Calculated properties

formula & space group & experiment & method & result \\
\hline
BaPd6Sn4 & P-6m2 & - & r2SCAN & unscreened plasma energy of the conduction electrons 3.69 eV; lowest principal unscreened plasma frequency 3.04 eV; first (lowest) plasmon energy 12.31 eV; LSPR quality factor −ε′/ε″ (λ = 633 nm) 0.19; solar absorptance α$_s$ (opaque) 39 %; visible light transmission (VLT) through a 10 nm film 32 % \\
monoclinic Pd$_2$IrTe$_6$ & C2/m & - & r2SCAN+rVV10 & bare plasma frequency ω$_{pl}$ 3.07 eV; square root of the mean-square Fermi velocity 4.95 ×10⁵ m/s; interconnect figure of merit ρλ 28.7 ×10⁻¹⁶ Ω m²; minimum plasma energy ħω_p 1.74 eV; highest plasma frequency ω$_p$ in any direction 3.56 eV; product of resistivity and electron mean free path along the most favourable axis 21.5 ×10⁻¹⁶ Ω m² \\
tetragonal HfNi$_2$B$_2$ & I4/mmm & - & r2SCAN & ρλ along the worst axis 14.5 ×10⁻¹⁶ Ω m² \\
Sr2CaIrO6 & P21/c & - & r2SCAN & formation energy -2.4 eV/atom \\
tetragonal Sr$_2$Au$_3$ZnGe$_4$ & P$\bar{4}$m2 & - & r2SCAN & optical absorption per unit volume of a small spherical particle in water between 400 and 700 nm 19 μm²/μm³; optical absorption per unit volume of a small spherical particle in water between 700 and 1350 nm 7.2 μm²/μm³ \\
AgAuF5 & C2/c & - & r2SCAN+rVV10 & electron effective mass for density of states calculations 6.0 mₑ; effective density of states in the conduction band at 300 K 3.7e+20 cm^-3; E(next same-spin CB) − E(lowest CB) 0.00 eV; hole effective mass m$_p$* 4.4 mₑ; valence band DOS mass 5.4 mₑ; valence-band effective DOS at 300 K 3.2e+20 cm^-3 \\
tetragonal lutetium orthovanadate (LuVO$_4$) & P4/nbm & LuVO4 (I41/amd): bulk modulus = 147 GPa (powder, high-pressure X-ray diffraction in methanol-ethanol) & r2SCAN & B$_0$ 164 GPa \\
trigonal CaLa & P$\bar{3}$m1 & - & r2SCAN & intensity reflection coefficient at 450 nm 58 %; intensity reflection coefficient at 550 nm 64 %; intensity reflection coefficient at 633 nm 62 %; intensity reflection coefficient at 650 nm 62 % \\